Simulation summary

We ran GAM on a neutral vacant Co site in tetragonal Co-Pt-Ni compound Co2PtNi (P4/mmm) (32 atoms per supercell) and found that its DOS within ~0.4 eV of E_F is 1.156 states/eV per atom, its DOS spin polarization near E_F is -74.79 %, its total spin moment per cell is 38.09 μB and its maximum atom-resolved spin moment is 2.012 μB. We ran LDA on a neutral H interstitial in tetragonal Ti-Nb-Cu compound TiNb2Cu (P4mm) (32 atoms per supercell) and found that its DOS within ~0.4 eV of E_F is 1.001 states/eV per atom. We ran r²SCAN+D3(BJ)-ATM on neutral antisite Pd on the Au sublattice in rhombohedral barium palladium gold silicide Ba2PdAu6Si (R-3m) (30 atoms per supercell) and found that its DOS within ~0.4 eV of E_F is 0.351 states/eV per atom. When O substituting for N (next to 6 Ta) in trigonal Ta2NbCN2 (P3m1) (on 1 of 8 sublattice sites) is calculated with MACE-MPA-0 (machine-learned potential), the substitution energy E_sub is -0.80 eV. When trigonal ZrPtS3Te (P3m1) is calculated with vdW-DF-C09, the computed E_gap (HOMO-LUMO) is 0.093 eV. We ran WC on cubic Mo-Pd compound MoPd12 (001) (Im-3) (7.3 Å thin film) (remark: doubtful: it includes the strain energy of another functional's geometry) and found that its specific surface energy is 2.03 J/m2. We ran MACE-MPA-0 (machine-learned potential) on Zn substituting for Ta in double perovskite Sr2AlTaO6 (on 1 of 4 sublattice sites) and found that its substitution energy E_sub is 10.88 eV. When CdZn4S5 (Imm2) is calculated with r²SCAN+D4, the computed E_g (direct) is 2.357 eV. When CdZn4S5 (alloy, F-43m) is measured, the band gap is 3.25 eV (film, 190 nm, optical absorption). When orthorhombic Y3RhAlIn2Ge2 (Ama2) is calculated with HSE, the computed bandgap energy is 0.00 eV. We ran r²SCAN on a neutral vacant Fe site (site 1 of 2) in hexagonal Fe-Ni compound FeNi2 (P-62m) (27 atoms per supercell) and found that its DOS within ~0.4 eV of E_F is 0.784 states/eV per atom, its DOS spin polarization near E_F is -65.92 %, its total spin moment per cell is 35.83 μB and its maximum atom-resolved spin moment is 3.167 μB. We ran GGA-PBEsol on a neutral Al vacancy (next to 2 As and 2 Sb) in Ga2Al2AsSb3 (P1) (32-atom cell, from the pure elements) (remark: doubtful) and found that its defect formation enthalpy ΔH_f is 2.54 eV. We ran GGA-PBEsol on monoclinic MnBSi (P2_1/m) and found that its DOS within ~0.2 eV of E_F is 0.177 states/eV per atom. When the (110) surface of MgCN2 (I-42d) (12.6 Å film) is calculated with HSE (remark: doubtful: the cells may differ in a second way, such as a distortion that only some of them made, so their differences needn't come from the stated change), the specific surface energy is 0.38 J/m2. We ran HSE on Sb substituting for Bi in double perovskite Bi2MnNiO6 (P2_1/c) (on 1 of 8 sublattice sites) and found that its substitution energy E_sub is 0.18 eV. When a neutral vacant Al site in tetragonal Nb-Ru-Al compound NbRu3Al2 (P4/mmm) (24 atoms per supercell) is calculated with vdW-DF2, the DOS within ~0.4 eV of E_F is 0.618 states/eV per atom. When a sheet of MnNiSTe (R3m) (1 layer) is calculated with LDA, the DOS within ~0.2 eV of E_F is 0.505 states/eV per atom, the DOS spin polarization near E_F is 51.21 % and the maximum atom-resolved spin moment is 3.431 μB.